Within HSE06, Ge2Si3 in R-3m, #166 is found to have a calculated lowest direct band-gap energy E_dir of 1.500 eV.
Within HSE06, lanthanum silver oxysulfide in P3m1, #156 is found to have a calculated lowest direct band-gap energy E_dir of 1.110 eV.
Within PBE, InSc2N3 in C2/m, #12 is found to have a calculated lowest direct band-gap energy E_dir of 1.325 eV.
Within GLLB-SC, GaInSc2Se6 in R3, #146 is found to have a calculated lowest direct band-gap energy E_dir of 1.270 eV.
Within GW (G₀W₀@PBE), ZnMgO2 in P4/mmm, #123 (+2% [100] uniaxial strain, lateral dimensions fixed) is found to have a calculated lowest direct band-gap energy E_dir of 4.673 eV. Experiment gives ZnMgO2 (alloy, P63mc) a band gap of 4.5 eV (film).
Within B3PW91, GeSi7 in Pm, #6 is found to have a calculated lowest direct band-gap energy E_dir of 1.546 eV.
Within HSE06, HfSSe in P3m1, #156 ([1-100]–[0001] shear strain: +6.75%) is found to have a calculated lowest direct band-gap energy E_dir of 2.348 eV.
A 2D slab of GeBi2Te4 was studied in LDA (remark: doubtful), where its calculated lowest direct band-gap energy E_dir equals 1.167 eV.
Within HSE06@PBE, KLaZr2O6 in Pmma is found to have a calculated lowest direct band-gap energy E_dir of 5.343 eV.
hafnium titanate in I41md, #109 was studied in PBE, where its calculated lowest direct band-gap energy E_dir equals 2.518 eV.
Within optB88-vdW, Sn2LaKO6 in I-42m, #121 is found to have a calculated lowest direct band-gap energy E_dir of 1.756 eV.
GeSi5C6 in P3m1, #156 (lattice fixed to that of SnSi5C6) was studied in GFN1-xTB (tight binding), where its calculated lowest direct band-gap energy E_dir equals 2.978 eV.